Calculated properties

Q: What does r2SCAN give for (CNCl)3(CO2) [Pmm2]?
A: The calculated least direct gap is 6.43 eV.

Task: estimate the PBE result for the Ir-Al compound IrAl$_{2}$ [P6$_{4}$22].
Answer: formation energy -0.68 eV/atom

Task: estimate the r2SCAN result for perovskite barium zirconium trisulfide [Pnma].
Answer: net magnetic moment 0.00 μB/atom

Experimentally, BaNb2O6 (P21/c) has a volume of 13.86 Å³/atom (diffraction).
Task: estimate the PBE result for BaNb2O6 [P21/c].
Answer: volume 14.3 Å³/atom